According to PBEsol, Ti₄MnAl₃ (P4/mmm) has a volume of 15.0 Å3/atom.

In experiments on Cu2Sb (P4/nmm), the volume is 16.28 Å³/atom (diffraction). According to r2SCAN+rVV10, Cu₂Sb (Fm3̄m) (no spin) has a volume of 17.9 Å3/atom.

At the r²SCAN level, Ca₂TiVN₄ (R3̄m) shows a volume of 11.2 Å3/atom.

Experimentally, BeO (P63mc) has a volume of 6.90 Å³/atom (diffraction). According to r²SCAN, BeO (F-43m) has a volume of 6.8 Å3/atom.

At the r²SCAN level, Al₂NbO₅ (P1̄) shows a volume of 10.7 Å3/atom.

At the r2SCAN+rVV10 level, Cu₂HgSn₂O₄ (P1) shows a volume of 13.4 Å3/atom.

According to r²SCAN, Cr₃Pt₄Ga (Cmmm) has a volume of 14.5 Å3/atom.

At the r²SCAN level, Ti₃Tc₂Os₂Sb₂ (R3̄m) shows a volume of 17.0 Å3/atom.

At the r²SCAN level, Ca₂HfH₈ (P3̄m1) shows a volume of 8.9 Å3/atom.

Experiment gives TiO2 (P42/mnm) a volume of 10.39 Å³/atom (diffraction). According to r2SCAN+rVV10, TiO2 (P-3m1) has a volume of 11.5 Å3/atom.

At the r²SCAN level, Co₃Ni₃Cu (Pmma) shows a volume of 10.7 Å3/atom.

Measurements on SiI4 (Pa-3) find a volume of 42.98 Å³/atom (diffraction). At the r²SCAN level, SiI4 (Pbcn) shows a volume of 47.2 Å3/atom.

At the r²SCAN level, Ca₃MgTcO₆ (R3̄c) shows a volume of 12.2 Å3/atom.

According to r²SCAN, Li₆O₂(O₂) (C2/m) has a volume of 8.3 Å3/atom.

According to r²SCAN, CaFeSi (P6̄m2) has a volume of 21.2 Å3/atom.

At the r²SCAN level, Ga₂NbO₅ (Pca2₁) shows a volume of 11.7 Å3/atom.

At the r2SCAN+rVV10 level, BiZn₂Mn₂GaTe₄ (R3m) shows a volume of 29.9 Å3/atom.

At the r²SCAN level, AlGe₂N₃ (Pca2₁) shows a volume of 12.8 Å3/atom.

According to r2SCAN+rVV10, La₂FeRhTe₆ (Pmn2₁) has a volume of 27.1 Å3/atom.

At the r²SCAN level, SrIn₂GeO₆ (Cmc2₁) shows a volume of 14.1 Å3/atom.

According to r2SCAN+rVV10, Ni2ZrS4 (P3m1) has a volume of 17.4 Å3/atom.

According to rev-vdW-DF2, PtSbS (P2₁3) has a volume of 20.3 Å3/atom.

At the r²SCAN level, Mo2Mn2C (Fd-3m) shows a volume of 12.6 Å3/atom.

At the r²SCAN level, NaCaCo₂N₂ (P4₂/nnm) shows a volume of 14.5 Å3/atom.

At the r²SCAN level, NbBeB (P6̄m2) shows a volume of 10.1 Å3/atom.

According to r2SCAN+rVV10, Mg2Fe2Se5 (P-3m1) has a volume of 22.7 Å3/atom.

According to r2SCAN+rVV10, WOSe (Pbca) has a volume of 16.0 Å3/atom.

According to r2SCAN+rVV10, MnAuNbS₄ (P3m1) has a volume of 18.4 Å3/atom.

According to r2SCAN+rVV10, AuGeSe₃ (Pm) has a volume of 26.4 Å3/atom.

According to r2SCAN+rVV10, Hf₂CO₂ (P2₁/m) has a volume of 11.2 Å3/atom.

According to r2SCAN+rVV10, Bi₂ZnZrO₆ (Pc) has a volume of 13.6 Å3/atom.

At the r²SCAN level, SrW2O7 (P21/c) shows a volume of 14.6 Å3/atom.